First-principles data

| Formula | Space group | System | Method | Result | measured |
|---|---|---|---|---|---|
| Sc-Mg-Os compound Sc5MgOs4 | P4/m, No. 83 | - | Meep, on r²SCAN | wire grid's extinction ratio at 365 nm 41.1 dB; wire grid's transmittance at 365 nm 63 % | - |
| VCr2C2 (vanadium chromium carbide) | Cmcm, No. 63 | - | DFT-r2SCAN | largest atomic moment 1.83 μB; magnetisation 0.00 T; size of the spin polarisation at Fermi level 0.00 %; lead of parallel spins over the best other order -117 meV per magnetic atom | - |
| MgBeS2 (magnesium beryllium sulfide) | Pna21, No. 33 | - | r²SCAN+rVV10 | volume 18 Å³/atom | - |
| Sr2AlTaN4 (strontium aluminum tantalum nitride) | I-4, No. 82 | - | DFT-HSE06 | electronic permittivity 4.92; lowest optical vibration at Γ 101 cm⁻¹; highest vibration at Γ, with the longitudinal shift 891 cm⁻¹ | - |
| MgRhB | Fddd | - | DFT-r2SCAN | density 6.17 g/cm³; cohesive energy 4.81 eV/atom; states at Fermi level 0.087 per eV per atom | - |
| W3N2 | R-3m | spin-orbit: if heavy | Eliashberg theory (on r²SCAN's linear response, with PBEsol's spin-orbit correction) | superconducting temperature by isotropic Eliashberg theory in r2SCAN, with any correction for spin-orbit coupling 8.7 K; superconducting temperature by anisotropic Eliashberg theory 9.7 K; electron-phonon coupling λ 0.84; logarithmic mean energy of the phonons that couple in r2SCAN, with any correction for spin-orbit coupling 19.8 meV; Sommerfeld coefficient γ in r2SCAN, with any correction for spin-orbit coupling 9.41 mJ/(mol K²); London penetration depth without defects in r2SCAN, with any correction for spin-orbit coupling 44 nm | - |
| Ca4GaSn3 | Pmm2 | - | DFT-r2SCAN | bulk modulus 42 GPa | - |
| PbSn7O16 (lead tin oxide) | Cmmm, No. 65 | - | HSE06, with r²SCAN's spin-orbit correction | computed band gap in the photodiode 2.36 eV | - |
| Sc2SCl2 | P-3m1 | - | DFT-r2SCAN | density 2.99 g/cm³; energy above competing phases -13 meV/atom; cohesive energy 4.94 eV/atom; states at Fermi level 0.41 per eV per atom | - |
| Dy2PS | R-3m, No. 166 | - | DFT-r2SCAN | width of the clear window above the lowest plasmon 0.32 eV; width of the hyperbolic range of photon energy 0.00 eV; chroma C* 23; lightness L* 42; redness a* -9; yellowness b* -21 | - |
| Tl3VSe4 | Pnma | (111) surface | DFT-r2SCAN | surface energy 0.1 J/m2 | - |
| Be2Sn2AsP3 | C2 | - | AMSET without the carriers' screening of phonons (r²SCAN's bands fitted to HSE06's, with spin-orbit coupling) | mobility of holes at 300 K by AMSET 429 cm²/(V s); peak power factor with holes at 300 K by AMSET 14.4 μW/(cm K²); Seebeck coefficient with 10¹⁹ holes per cm³ at 300 K by AMSET 203 μV/K; peak figure of merit with holes at 300 K for an assumed lattice 0.24; mobility of holes at 300 K by AMSET along the second-best axis 370 cm²/(V s); rate at which polar phonons scatter holes in the pure crystal at 300 K 11.8 per ps | - |
| PtSi2 (platinum silicide) | Pnnm, No. 58 | spin-orbit: if heavy | Eliashberg theory (on r²SCAN's linear response, with PBEsol's spin-orbit correction) | coherence length without defects in r2SCAN, with any correction for spin-orbit coupling 1393 nm; product of λ and the phonons' mean square energy in r2SCAN, with any correction for spin-orbit coupling 278 meV² | - |
| Cd3Te2S | Cmc21 | - | DFT-r2SCAN | density 5.48 g/cm³; energy above competing phases 16 meV/atom; cohesive energy 2.41 eV/atom | - |
| Y-Zn-Al compound YZn10Al2 | Fmmm, No. 69 | - | DFT-r2SCAN | phonon-limited resistivity at 300 K 18 μΩ cm | - |
| indium monophosphide | - | nonmagnetic calculation | HSEsol | energy of formation -0.3 eV/atom | InP (F-43m): formation enthalpy -70.2 kJ/mol (298 K, tin solution calorimetry) |
| LiY2Mg2AlB12(013) surface | Pmm2, No. 25 | - | DFT-r2SCAN | surface energy 1.9 J/m2 | - |
| CuTa3O8 (copper tantalum oxide) | P21/c, No. 14 | - | HSEsol | computed least direct gap 2.48 eV; computed band gap with spin-orbit coupling 2.36 eV; density 8.86 g/cm³; energy above competing phases 30 meV/atom | - |
| BaLa2Si2S2 | R-3m | spin-orbit: if heavy | DFT-r2SCAN | resistivity at 300 K of a square wire 8 nm wide in r2SCAN, with any correction for spin-orbit coupling 40.6 μΩ cm | - |
| Y3AlSi5 (yttrium aluminum silicide) | P-62m, No. 189 | spin-orbit: if heavy | isotropic Eliashberg theory in r²SCAN | superconducting temperature by isotropic Eliashberg theory in r2SCAN, with any correction for spin-orbit coupling 4.4 K | - |
| Ga3AlP4 (gallium aluminum phosphide) | I-42m, No. 121 | - | DFT-r2SCAN | net moment 0.0 μB/atom | - |
| sulvanite-type copper tantalum telluride | - | temperature: 300, bands: hse06, carriers: holes, doping: 19 | AMSET without the carriers' screening of phonons (r²SCAN's bands fitted to HSE06's, with spin-orbit coupling) | Seebeck coefficient with 10¹⁹ holes per cm³ at 300 K by AMSET 262 μV/K; peak power factor with holes at 300 K by AMSET 25.8 μW/(cm K²); peak power factor with holes at 300 K by AMSET along the best axis 25.8 μW/(cm K²); ratio of the best axis's peak power factor with holes at 300 K by AMSET to the worst axis's at that doping 1.0; peak figure of merit with holes at 300 K for an assumed lattice 0.58 | - |
| Heusler AgAuZn2 | - | - | DFT-r2SCAN | energy of formation -0.2 eV/atom | - |
| Ti-Nb-Re compound TiNbRe2 | Fm-3m, No. 225 | - | DFT-r2SCAN | energy of formation -0.4 eV/atom | - |
| Ba3Bi2 | Pnma | - | r²SCAN+rVV10 | bulk modulus 25 GPa | - |
| GaAlN2 (gallium aluminum nitride) | P3m1, No. 156 | temperature: 300 | Boltzmann equation in r²SCAN | mean lattice thermal conductivity in r2SCAN at 300 K 186.9 W/(m K); lattice thermal conductivity in its worst direction at 300 K by the Boltzmann equation in r2SCAN 134.41 W/(m K); ratio of the best direction's lattice thermal conductivity to the worst's at 300 K by the Boltzmann equation in r2SCAN 1.59; mean width of the phonons, as a share of their frequency, at 300 K by the Boltzmann equation in r2SCAN 0.31 %; share of the lattice thermal conductivity that is tunnelling between modes at 300 K by the Boltzmann equation in r2SCAN 0.03 % | - |
| Hf5CN4 | I4/m, No. 87 | - | DFT-r2SCAN | volume 12 Å³/atom | - |
| Ba2Te7O16 | P2 | - | DFT-HSE06 | volume 20 Å³/atom | - |
| rhombohedral sodium metaniobate | R3c, No. 161 | - | DFT-r2SCAN | largest coupling of a longitudinal thickness vibration 36.7 %; largest longitudinal piezoelectric strain coefficient 85.0 pC/N; largest longitudinal piezoelectric stress coefficient 5.65 C/m²; largest transverse coefficient e31,f of a clamped film 7.29 C/m²; largest longitudinal piezoelectric voltage coefficient 93.9 mV m/N; largest harvesting figure e31,f²/ε 61.2 GPa | - |
| MnV2O6 | P42/mnm | - | r²SCAN+U, with HSE06's ε∞ | static permittivity 181 | - |
| ScIrS3 (scandium iridium sulfide) | R-3, No. 148 | - | r²SCAN with the gap of HSE06, with independent particles | highest principal refractive index at 1310 nm 3.47 | - |
| La4Mg2P3S2 | P-3m1, No. 164 | - | r²SCAN+rVV10 | width of the clear window above the lowest plasmon 0.00 eV; width of the hyperbolic range of photon energy 0.12 eV; chroma C* 13; lightness L* 50; redness a* -7; yellowness b* -11 | - |